First-principles data

| compound | symmetry | system | method | remark | theoretical band-gap energy [eV] | measured |
|---|---|---|---|---|---|---|
| La2Ni2I | P-6m2 | - | GGA-PBE | - | 0.00 | - |
| Se2V | - | atomically thin sheet, +0.5% equibiaxial in-plane strain | HSE | not the ground state | 0.00 | - |
| monoclinic AsGa4In2P5 | Cm, monoclinic | - | HSE06@PBE | - | 1.32 | - |
| tetragonal Ba2Hf3O9Sr | P4/mmm, tetragonal | - | GGA-PBE | - | 3.66 | - |
| hexagonal MoNi6Si6 | P6/mmm, hexagonal | - | DFT-LDA | - | 0.00 | - |
| ZrMoN2 | P-3m1 | - | HSE | - | 0.00 | - |
| CuPt-ordered AsGa2P | - | - | PBE0@PBE | - | 2.68 | AsGa2P (alloy, F-43m): band gap = 2.0 eV (300 K) |
| tetragonal NbPt6Ta | P4/mmm, tetragonal | constrained to the TaNbCo6 lattice | GGA-PBE | - | 0.00 | - |